Computed values

- GaVO4 (Cmcm): HSE06 highest zone-centre vibrational wavenumber from HSE06, excluding the LO shift 1000 cm^-1, IR intensity of the strongest mode (HSE06) 1527 km/mol per formula unit, ΣI_IR/V (all modes, HSE06) 79.63 km/mol per Å³, relative contribution of the most intense peak to the total infrared intensity at the HSE06 level 28 %, HSE06 frequency of the most intense IR mode 663 cm^-1
- chalcopyrite AgAlSe2 (I-42d): HSE06 highest zone-centre vibrational wavenumber from HSE06, excluding the LO shift 362 cm^-1, Raman scattering efficiency of the strongest peak in the 150–450 cm⁻¹ range (HSE06) 731.5 10⁻⁹ per cm and steradian, HSE06 differential Raman cross section per unit volume summed over all non-LO lines between 150 and 450 cm⁻¹ 832.5 10⁻⁹ per cm and steradian, HSE06 peak area of the strongest Raman mode in the 150–450 cm⁻¹ region, normalized to the area of the entire spectrum 56 %, Raman shift of the strongest line from 150 to 450 cm⁻¹ calculated with HSE06 173 cm^-1
- Hf3GeO8 (I-42m): HSE06 highest zone-centre vibrational wavenumber from HSE06, excluding the LO shift 781 cm^-1, IR intensity of the strongest mode (HSE06) 3577 km/mol per formula unit, ΣI_IR/V (all modes, HSE06) 85.13 km/mol per Å³, relative contribution of the most intense peak to the total infrared intensity at the HSE06 level 32 %, HSE06 frequency of the most intense IR mode 571 cm^-1
- RbLuCdTe3 (Cmcm): HSE06 highest zone-centre vibrational wavenumber from HSE06, excluding the LO shift 169 cm^-1, dS/dΩ of the strongest Raman line with ω > 50 cm⁻¹ (HSE06) 661.7 10⁻⁹ per cm and steradian, total Raman dS/dΩ (HSE06, non-LO modes with ω > 50 cm⁻¹) 1691.1 10⁻⁹ per cm and steradian, area of the most intense Raman band as a percentage of the total spectral area (HSE06) 39 %, position of the strongest Raman peak (HSE06) 127 cm^-1
- Mg3V2O8 (Cmce): HSE06 highest zone-centre vibrational wavenumber from HSE06, excluding the LO shift 951 cm^-1, dS/dΩ of the strongest Raman line with ω > 50 cm⁻¹ (HSE06) 162.9 10⁻⁹ per cm and steradian, total Raman dS/dΩ (HSE06, non-LO modes with ω > 50 cm⁻¹) 389.0 10⁻⁹ per cm and steradian, area of the most intense Raman band as a percentage of the total spectral area (HSE06) 42 %, position of the strongest Raman peak (HSE06) 911 cm^-1
- CaTi4N6 (Cmcm): HSE06 highest zone-centre vibrational wavenumber from HSE06, excluding the LO shift 942 cm^-1, IR intensity of the strongest mode (HSE06) 9385 km/mol per formula unit, ΣI_IR/V (all modes, HSE06) 286.65 km/mol per Å³, relative contribution of the most intense peak to the total infrared intensity at the HSE06 level 28 %, HSE06 frequency of the most intense IR mode 271 cm^-1
- pyrochlore Gd2Hf2O7: HSE06 highest zone-centre vibrational wavenumber from HSE06, excluding the LO shift 795 cm^-1, dS/dΩ of the strongest Raman line with ω > 50 cm⁻¹ (HSE06) 150.6 10⁻⁹ per cm and steradian, total Raman dS/dΩ (HSE06, non-LO modes with ω > 50 cm⁻¹) 246.8 10⁻⁹ per cm and steradian, area of the most intense Raman band as a percentage of the total spectral area (HSE06) 61 %, position of the strongest Raman peak (HSE06) 309 cm^-1; vs experimental value: highest zone-centre phonon 767 cm⁻¹ (powder, Raman)
- Li2NiTi4O4(PO4)4 (P-1): HSE06 highest zone-centre vibrational wavenumber from HSE06, excluding the LO shift 1160 cm^-1, dS/dΩ of the strongest Raman line with ω > 50 cm⁻¹ (HSE06) 601.3 10⁻⁹ per cm and steradian, total Raman dS/dΩ (HSE06, non-LO modes with ω > 50 cm⁻¹) 1290.8 10⁻⁹ per cm and steradian, area of the most intense Raman band as a percentage of the total spectral area (HSE06) 47 %, position of the strongest Raman peak (HSE06) 741 cm^-1